ordered Cd0.25Zn0.75S0.5Te0.5 in Cmm2, no. 35 | HSE06@PBE | theoretical E_gap: 1.49 eV
Ga2InPAs2 in Imm2, no. 44 | GFN1-xTB (tight binding) | VRH shear modulus G: 29.08 GPa | aggregate Young's modulus Y (VRH): 75.88 GPa | ν (Hill average): 0.304 | empirically estimated Vickers hardness: 4.392 GPa | longitudinal sound speed in the polycrystalline material: 4.540 km s⁻¹ | shear sound speed (polycrystalline): 2.408 km s⁻¹
Nb2CN in Pmm2, no. 25, -2% biaxial strain in the (100) plane | SevenNet-l3i5 (machine-learned potential) | total energy per atom referenced to zero strain: 15.71 meV atom⁻¹ | average of the two in-plane principal stresses (tension taken as positive): -11.20 GPa
Cu2InAlO4 in P-3m1 | DFT-PBE | VRH shear modulus G: 46.37 GPa | aggregate Young's modulus Y (VRH): 125.1 GPa | elastic tensor component C11: 183.8 GPa | elastic tensor component C12: 80.92 GPa | elastic tensor component C13: 96.72 GPa
TiHf2WS5Se3 in Pm, no. 6 | PBE+D3(BJ) | density of electronic states g(E) within roughly 0.4 eV on either side of the Fermi level: 0.452 states/eV per atom
hcp Rh in P63/mmc | SevenNet-0 (machine-learned potential) | volume: 14.3 Å³/atom [observed: Rh (Fm-3m): volume = 13.75 Å³/atom (diffraction)]
ordered W0.5Mo0.5Se2 in P-6m2, no. 187, -1% biaxial strain in the (0001) plane | GFN1-xTB (tight binding) | volume: 19.0 Å³/atom
SnZrS4 in P2/m, no. 10 | PBE+D3(BJ) | volume: 22.3 Å³/atom
NaRbHI in P4mm, no. 99, +2% uniaxial strain along [001], other dimensions held | PBE+D3(BJ) | theoretical E_g (direct): 3.688 eV
CuBa2S3 in P-6, no. 174 | DFT-PBEsol | ΔH_f: -1.07 eV per atom
AlMn6Dy12 in Im-3, no. 204 | DFT-PBE | ΔH_f: 0.06 eV per atom
ordered Zr0.25Ti0.75Si0.5Ge0.5 in Pmmm, no. 47 | rSCAN | density of electronic states g(E) within roughly 0.2 eV on either side of the Fermi level: 0.523 states/eV per atom